Calculated properties

When BaMoO4 (I41/a) is measured, the volume is 16.67 Å³/atom (298 K, diffraction). At the r²SCAN level, scheelite-type barium molybdate(VI) shows a volume per atom of 16.7 Å³ per atom.